Simulation summary

In experiments on GeTe2 (phase not stated), the optical gap is 0.81 eV (film, annealed at 120 °C, partly crystallised, Tauc plot).
Task: estimate the r2SCAN+rVV10 result for tetragonal GeTe2 (germanium ditelluride) (space group I-42d).
Answer: calculated band gap 0.40 eV

In the lab, ZnTe (F-43m) shows a volume of 28.22 Å³/atom (diffraction).
Task: estimate the r2SCAN+rVV10 result for orthorhombic ZnTe (zinc telluride) (space group Cmcm).
Answer: volume per atom 24.3 Å^3/atom

Q: What does DFT (r2SCAN) give for Zr6CO2 (space group P-31m)?
A: The K0 is 166 GPa.

Experiment gives AlBO3 (R-3c) a volume of 7.91 Å³/atom (diffraction).
Q: What does hybrid DFT (HSE06) give for AlBO3 (space group P6322)?
A: The volume per atom is 8.1 Å^3/atom.

Task: estimate the DFT (r2SCAN) result for orthorhombic BaC7 (space group Cmmm).
Answer: volume per atom 12.5 Å^3/atom

Q: What does r2SCAN+D4 give for Y3N2F2 (space group Cmcm) (remark: the magnetic order is undecided)?
A: The largest local moment is 0.08 Bohr magnetons, the spontaneous magnetization is 0.06 T and the absolute DOS spin polarization at EF is 44 %.

Task: estimate the G0W0 with spin-orbit coupling result for TiSn5O12 (space group Pc).
Answer: calculated band gap 3.36 eV

Q: What does DFT (r2SCAN) give for orthorhombic Cs4GaAlSb4 (space group Pnma)?
A: The volume per atom is 43.8 Å^3/atom.

Task: estimate the an optimally tuned hybrid (PBE-based) result for HgGeSe3 (space group C2221).
Answer: tuned short-range Fock exchange fraction α 29.8 % and quadratic spread of the Wannier function used to tune the functional 2.44 Å²

Task: estimate the r2SCAN, of the electrons alone, at long wavelengths result for hexagonal RbBaTiTaO6 (space group P6_3/mmc).
Answer: birefringence magnitude 0.090 and refractive index 2.215

Q: What does r2SCAN, on the structure from HSE06 give for tetragonal La3Ti2Ge4N11 (space group P4bm)?
A: The ion-clamped dielectric constant from the r2SCAN meta-GGA is 6.01.

Task: estimate the r2SCAN+U result for trigonal Ta2V4O9 (space group P3c1).
Answer: largest local moment 2.11 Bohr magnetons, spontaneous magnetization 0.00 T and E(lowest non-FM order) − E(FM) -152.4 meV per magnetic atom

Task: estimate the r2SCAN+rVV10 result for rhombohedral Li2Sn2Te3 (space group R-3m) (remark: without LO-TO splitting).
Answer: highest Γ-point phonon frequency 293 cm-1

Task: estimate the DFT (r2SCAN) result for Ba2Ta5Nb10O32 (space group R3).
Answer: shear modulus 62 GPa and Young's modulus (Y) 163 GPa

Q: What does DFT (r2SCAN) give for monoclinic ZnW2O6 (space group P2_1/c)?
A: The formation enthalpy is -2.09 eV/atom.

Q: What does r2SCAN+rVV10 give for monoclinic CsCdTe2(21-2) surface (space group P2_1/c) (remark: perhaps lowered by a distortion)?
A: The γ_surf is 0.17 J m-2.

Q: What does Boltzmann transport at a constant relaxation time (r2SCAN's bands fitted to HSE06's, with spin-orbit coupling) give for PdO2 (space group Pnnm) (temperature: 600, bands: hse06, doping: 21)?
A: The thermopower at 600 K for electron doping of 10²¹ cm⁻³ within the constant scattering time approximation is -175 μV/K, the inertial (conductivity) effective mass at 10²¹ electrons/cm³ and 600 K is 1.22 mₑ, the Nv*K* (n-type, n = 10²¹ cm⁻³, T = 600 K) is 5.6, the power factor S²σ at optimal electron doping at 600 K for a relaxation time of 10 fs is 70.3 μW/(cm K²), the best-axis power factor S²σ at optimal electron doping at 600 K for a relaxation time of 10 fs is 80.2 μW/(cm K²) and the n-type power factor anisotropy at 600 K (best-axis peak over worst-axis value at the same doping) is 1.4.

Task: estimate the DFT (r2SCAN) result for tetragonal V2WRe (space group P4_2/mmc).
Answer: volume per atom 14.5 Å^3/atom

Task: estimate the DFT (r2SCAN) result for hexagonal La7Pt3 (space group P6_3mc).
Answer: mass per unit volume 8.43 g/cm^3, energy relative to the most stable decomposition products -22 meV/atom, E_coh 5.30 eV/atom and DOS at the Fermi level 0.99 per eV per atom

Task: estimate the DFT (r2SCAN) result for Ti2Pt9Sn (space group P-3m1).
Answer: mass per unit volume 17.59 g/cm^3, energy relative to the most stable decomposition products 19 meV/atom, E_coh 6.02 eV/atom and DOS at the Fermi level 0.25 per eV per atom

Q: What does HSEsol give for tetragonal ZnBeTe2 (space group I-42d)?
A: The formation enthalpy is -0.53 eV/atom.

As measured, AlN (P63mc) has a thermal conductivity of 170 W/(m K) (packaging material).
Task: estimate the Boltzmann equation in r2SCAN result for AlN (space group F-43m) (temperature: 300, grain: 2).
Answer: average κL at 300 K (BTE, r2SCAN) 312.70 W m-1 K-1, r2SCAN BTE phonon thermal conductivity κph in the direction of poorest heat conduction at 300 K 312.70 W m-1 K-1, ratio of κL in the most conductive direction to that in the least conductive at 300 K (Boltzmann transport, r²SCAN) 1.00, r2SCAN BTE mode-averaged phonon linewidth normalized by frequency at 300 K 0.18 %, wave-like tunneling fraction of the lattice thermal conductivity at 300 K from the Boltzmann transport equation with r2SCAN 0.56 % and average lattice thermal conductivity at 300 K for a grain size of 2 nm (BTE, r2SCAN) 5.40 W m-1 K-1

Task: estimate the an independent-particle absorption spectrum (r2SCAN, shifted to HSE06's gap) result for hexagonal W15Te6Se14S10 (space group P-6).
Answer: calculated absorption onset relative to the band gap 0.27 eV, birefringence at a wavelength of 589 nm 0.874 and optical constant n at 589 nm 4.16

Task: estimate the DFT (r2SCAN) result for trigonal MgBe13Te14(21-30) surface (space group P3).
Answer: γ_surf 0.38 J m-2